DFT results

C₂H₂N₂O (No. 62), at 4 GPa by HSE06+D3 => computed energy band gap 5.1 eV
BaYBS4 (C2/m) by DFT-r2SCAN => computed energy band gap 2.0 eV
Ni4AgSn (C2/m) by DFT-PBEsol => computed energy band gap 0.0 eV
wurtzite cadmium telluride (No. 186), +1.6% biaxial strain in the (10-10) plane, other dimensions held by DFT-PBEsol => computed energy band gap 0.6 eV; vs measured: CdTe (P63mc): band gap 1.47 eV (film, UV-Vis absorption)
Al5MoRh4 (P4/mmm) by DFT-PBEsol => computed energy band gap 0.0 eV
C₇H₅Bi (No. 7) by DFT (LDA) => computed energy band gap 1.3 eV
HfSnS₂Te₂ (No. 74), +2.4% biaxial strain in the (001) plane by DFT (LDA) => computed energy band gap 0.0 eV
ScInAlN₃ (No. 156) by LAK => computed energy band gap 1.6 eV
ordered CdSe₀.₈Te₀.₂ (No. 160), -0.5% biaxial strain in the (11-20) plane by DFT-PBEsol => computed energy band gap 0.0 eV; vs measured: CdSe0.8Te0.2 (alloy, P63mc): band gap 1.56 eV (film, optical absorption)
AgSn₂InTe₄ (No. 74), Imma order with 46% unlike pairs by DFT-PBEsol => computed energy band gap 0.0 eV
TaIrGe (No. 111) by DFT-HSE06 => computed energy band gap 0.0 eV; vs measured: TaIrGe (cubic half-Heusler (LiAlSi-type), F-43m): band gap 1.64 eV (ceramic, 300 K, UV-vis diffuse reflectance)
Ti₃Ir₂PdGaAl₂ (No. 38) by LAK => computed energy band gap 0.0 eV